Simulation summary

## BaSrAl8 in Cmmm, +1.6% uniaxial strain along [100]
DFT (PBEsol) results
volume: 23 Å³ per atom

## Al4PAs2Sb in P3m1
PET-MAD-S 1.6 (machine-learned potential) results
volume: 24 Å³ per atom

## TlMnFeF6 in C2/c
PBE+U results
volume: 17 Å³ per atom

## β-tin elemental silicon, +1.5% uniaxial strain parallel to [110]
DFT (PBE) results
volume: 15 Å³ per atom
lab value: unstrained Si (Fd-3m): volume = 20.02 Å³/atom (300 K, diffraction)

## MgPbBi2 in P4/mmm, (001) plane strained biaxially by +1.2%
PET-OMAD-S (machine-learned potential) results
volume: 29 Å³ per atom

## ZnNi2O4 in Imma
DFT (PBE) results
volume: 10 Å³ per atom

## ferroelectric caesium dihydrogen phosphate, (001) plane strained biaxially by -1.6%
DFT (PBEsol) results
volume: 14 Å³ per atom
lab value: unstrained CsH2PO4 (P21): volume = 14.64 Å³/atom (diffraction)

## tetragonal rutile vanadium(IV) oxide, +2% uniaxial strain parallel to [100]
PET-OMat-S (machine-learned potential) results
volume: 10 Å³ per atom
lab value: unstrained VO2 (P42/mnm): volume = 9.77 Å³/atom (diffraction)

## Al3Nb3N8 in R-3m
DFT (PBE) results
volume: 11 Å³ per atom

## SnGeBiSb3Te8 in Pm
r2SCAN meta-GGA results
volume: 32 Å³ per atom

## dichromium tritelluride in R-3, (11-20) plane strained biaxially by +1%
DFT (PBEsol) results
volume: 24 Å³ per atom
lab value: unstrained Cr2Te3 (P-31c): volume = 24.27 Å³/atom (diffraction)

## CuInGeS4 in I-4, -1.2% biaxial strain in the (001) plane
DFT (PBE) results
volume: 23 Å³ per atom

## MoSSe in P-6m2, -2% biaxial strain in the (0001) plane
PBE+D3(BJ) results
volume: 18 Å³ per atom

## cubic perovskite lead hafnium oxide
DFT (PBEsol) results
volume: 14 Å³ per atom
lab value: PbHfO3 (Pbam): volume = 14.10 Å³/atom (100 K, diffraction)

## PdPt2Co3O6 in C2/m
PET-OMat-S (machine-learned potential) results
volume: 10 Å³ per atom

## MnFe2Co8Ni in Cmm2, -3.6% biaxial strain in the (001) plane
DFT (PBE) results
volume: 11 Å³ per atom

## Sn2GeSiSe8 in Cmm2
DFT-LDA results
volume: 24 Å³ per atom

## W2PtNi in Pmmm, (001) plane strained biaxially by +0.5%
DFT (PBEsol) results
volume: 14 Å³ per atom

## dyscrasite (Ag3Sb) in Pmm2, (100) plane strained biaxially by -1%
DFT (PBE) results
volume: 20 Å³ per atom
lab value: unstrained Ag3Sb (Pmm2): volume = 18.93 Å³/atom (diffraction)

## Cd3SeTe2 in Imm2, (001) plane strained biaxially by +0.75%
bond-order (force field) results
volume: 32 Å³ per atom

## SrZn13 in Fm-3c, -3% biaxial strain in the (001) plane
MACE-MPA-0 (machine-learned potential) results
volume: 16 Å³ per atom
lab value: unstrained SrZn13 (Fm-3c): volume = 16.37 Å³/atom (diffraction)

## TiSi in Cmmm, -1.2% biaxial strain in the (100) plane
DFT (PBE) results
volume: 15 Å³ per atom

## Ni6In2BiSb in Pmm2, (100) plane strained biaxially by +0.5%
PET-OMat-S (machine-learned potential) results
volume: 16 Å³ per atom

## InGaAlN3 in P3m1
DFT (PBEsol) results
volume: 12 Å³ per atom

## trimolybdenum heptaantimonide in Im-3m, external pressure of 4 GPa
r2SCAN meta-GGA results
volume: 22 Å³ per atom

## MgGaAlO4 in Imma, +2% biaxial strain in the (001) plane
DFT (PBE) results
volume: 10 Å³ per atom

## Zn2HfSnO6 in R3, (11-20) plane strained biaxially by +0.8%
DFT (PBE) results
volume: 12 Å³ per atom

## ZrWMo2S8 in Pmm2, -1% uniaxial strain parallel to [100]
GFN1-xTB (tight binding) results
remark: doubtful: it relaxed to a cell whose proportions differ from the given one's by over 8%
volume: 18 Å³ per atom

## ordered Hf0.25Ti0.75O2 in C2/m, +1.5% uniaxial strain parallel to [010]
DFT (PBEsol) results
volume: 11 Å³ per atom

## B11 TiCu, external pressure of 6 GPa
EAM (force field) results
volume: 14 Å³ per atom
lab value: TiCu (P4/nmm) at ambient pressure: volume = 14.22 Å³/atom (diffraction)

## MgVPCl in P4/mmm, (001) plane strained biaxially by -2.25%
SevenNet-l3i5 (machine-learned potential) results
remark: doubtful: it relaxed to a cell whose proportions differ from the given one's by over 8%
volume: 18 Å³ per atom

## AuInI4 in C2/m
PBE+D3(BJ) results
volume: 35 Å³ per atom